{"compound": "Mg3Ag7Hg2", "space_group": "C2/m, No. 12", "method": "the RPA on the volume (on r²SCAN's orbitals)", "RPA equilibrium volume [Å³ per atom]": 17.94}
{"compound": "TaMn2Al5", "space_group": "I4/mmm", "method": "DFT (r2SCAN)", "ρ_calc [g/cm^3]": 6.09, "energy above the convex hull of competing phases [meV per atom]": 38, "atomisation energy per atom [eV atom⁻¹]": 4.36, "DOS at E_F [per eV per atom]": 0.51}
{"compound": "beta-V2N", "space_group": "P-31m, No. 162", "method": "DFT (r2SCAN)", "net magnetization [μ_B/atom]": 0.00}
{"compound": "Na4PbO4", "space_group": "P-1, No. 2", "method": "DFT (r2SCAN)", "volume per atom [Å³ per atom]": 15.4}
{"compound": "YPtCu", "space_group": "Pnma, No. 62", "system": "(101) face", "method": "DFT (r2SCAN)", "E_surf [J m-2]": 1.31}
{"compound": "MnFeGa", "space_group": "P63/mmc", "system": "(11-24) surface", "method": "DFT (r2SCAN)", "E_surf [J m-2]": 1.66}
{"compound": "V5B6", "space_group": "Cmmm, No. 65", "system": "(151) face", "method": "DFT (r2SCAN)", "E_surf [J m-2]": 3.48}
{"compound": "Zn2Al2S5", "space_group": "P2_1, No. 4", "method": "derived from G0W0@HSE06", "band gap increase from HSE06 to G0W0 [eV]": 0.75}
{"compound": "Sc4CoGe8", "space_group": "Pmm2, No. 25", "method": "DFT (r2SCAN)", "modulus of rigidity [GPa]": 55, "Young's modulus [GPa]": 138}
{"compound": "TiMoN2", "space_group": "P4/mmm, No. 123", "system": "(001) face", "method": "DFT (r2SCAN)", "remark": "perhaps lowered by a distortion", "E_surf [J m-2]": 1.21}
{"compound": "ordered Sr0.5Ca0.5Al2O4", "space_group": "P2_1, No. 4", "system": "(010) face", "method": "DFT (r2SCAN)", "E_surf [J m-2]": 1.52}
{"compound": "AsP", "space_group": "R3m, No. 160", "method": "r²SCAN+rVV10", "net magnetization [μ_B/atom]": 0.00}
{"compound": "zinc-blende BP", "space_group": "F-43m", "method": "r²SCAN+rVV10", "ρ_calc [g/cm^3]": 2.98, "energy above the convex hull of competing phases [meV per atom]": -305, "atomisation energy per atom [eV atom⁻¹]": 5.42, "lab value": "density = 2.97 g/cm³ (sphalerite, theoretical (X-ray) density), cohesive energy = 984 kJ/mol, or 5.1 eV per atom (heats of formation)"}
{"compound": "ordered Ta0.5Nb0.5O2", "space_group": "C2/m, No. 12", "method": "G0W0 with the Bethe-Salpeter equation (from r²SCAN)", "remark": "estimated for the indirect exciton, with the direct one at 0.88 eV", "calculated optical gap E_opt from G_0W_0 plus the Bethe-Salpeter equation [eV]": 0.58}
{"compound": "Bi3Ir3O11", "space_group": "Pn-3", "method": "r²SCAN+DMFT at 600 K", "minimum of the magnetic-ion character at the VBM and at the CBM (DMFT, 0 if gapless or if the gap is set by a wide band) [%]": 0.00}
{"compound": "ilmenite CoMnO3", "method": "DFT (r2SCAN)", "largest local moment [μ_B]": 2.47, "saturation magnetisation μ_0M_s [T]": 0.00, "energy by which FM order is favored over the best competing order [meV per magnetic atom]": -110, "lab value": "saturation magnetisation = 0.161 T (ilmenite, 298 K)"}
{"compound": "Sc2IrGe2", "space_group": "C2/m, No. 12", "method": "DFT (r2SCAN)", "modulus of rigidity [GPa]": 57, "Young's modulus [GPa]": 147}
{"compound": "gamma-CuMoO4", "method": "r²SCAN+U", "ρ_calc [g/cm^3]": 4.84, "energy above the convex hull of competing phases [meV per atom]": 17}
{"compound": "BaMg2RhH8", "space_group": "P4_2/mmc, No. 131", "system": "(103) face", "method": "DFT (r2SCAN)", "E_surf [J m-2]": 0.49}
{"compound": "GdCuBr", "space_group": "P-3m1", "method": "r²SCAN+rVV10", "net magnetization [μ_B/atom]": 0.00}
{"compound": "ordered K0.8Na0.2Cl", "space_group": "R-3m, No. 166", "method": "r²SCAN+rVV10", "K_0 [GPa]": 22}
{"compound": "SnTe5", "space_group": "P-3m1, No. 164", "method": "r²SCAN+rVV10", "volume per atom [Å³ per atom]": 31.4}
{"compound": "wolframite-type MgWO4", "space_group": "P2/c", "method": "r²SCAN+rVV10", "volume per atom [Å³ per atom]": 10.8, "lab value": "volume = 11.00 Å³/atom (diffraction)"}
{"compound": "A15 Ti3Au", "system": "(111) face", "method": "DFT (r2SCAN)", "E_surf [J m-2]": 2.18}